With DFT (LDA), we obtain for SnGe2N4 in #11 (remark: doubtful) a hole effective mass (harmonic mean over directions) of 1.688 m₀.
Calculations on a sheet of Bi2Sb2SeTe5 in Cm (2 layers) with PBE+D3 (remark: doubtful) yield a VBM depth below vacuum of 4.72 eV.
Calculations on a Hf_{Ta} center in TaN in #187 (under -2.4% of biaxial strain in the (0001) plane, 25% Hf) with DFT-PBEsol yield a cell length a of 2.854 Å, a length of lattice vector c of 2.912 Å, a doped-site bond distance d_avg, averaged over the 6 nearest neighbours of 2.215 Å and a relative variation of the volume per atom of 0.466 %.
With DFT-PBEsol, we obtain for a (001) slab of Cu2Sb-type MnAlGe in #129 (17.5 Å film) a density of states within about 0.2 eV of the Fermi energy of 0.514 states/eV per atom, a spin polarisation near the Fermi level of -23.66 % and a max. atomic spin moment m_s of 1.992 μ_B.
With DFT-PBEsol, we obtain for P substituting for C (next to 1 Si and 3 Ta) in TaSiC2 in P3m1 (1 in 16) a substitution energy E_sub of 0.68 eV.
With DFT-PBEsol, we obtain for epsilon-Au3In a cell length a of 4.706 Å, a lattice constant b of 5.911 Å, a length of lattice vector c of 5.144 Å, a density of 16.38 g/cm^3, an average nearest-neighbor distance ⟨d_NN⟩ of 2.905 Å and a smallest interatomic separation of 2.902 Å. As measured, it has a = 4.746, b = 5.864, c = 5.168 Å (diffraction, on the paper's own axes).
With optB88-vdW, we obtain for HfSnS4 in #74 an electron effective mass m* of 0.19 m₀.
Calculations on a sheet of 4H-CdI2 in P63mc (2 layers) with r2SCAN+D3(BJ) yield a theoretical smallest direct gap of 2.971 eV. As measured, CdI2 (P63mc) has a smallest direct gap of 3.8 eV (at an unstated temperature, by optical reflectivity, on a single crystal).